Simulation summary

Task: estimate the r²SCAN+rVV10 result for MnSe (manganese selenide) [P-3m1] (+1% (0001) biaxial strain).
Answer: V/N 24.6 Å3/atom
In the lab, unstrained MnSe (P63mc) shows a volume of 24.70 Å³/atom (diffraction).

Task: estimate the PBEsol result for W3ReMn8 [P3m1].
Answer: V/N 11.9 Å3/atom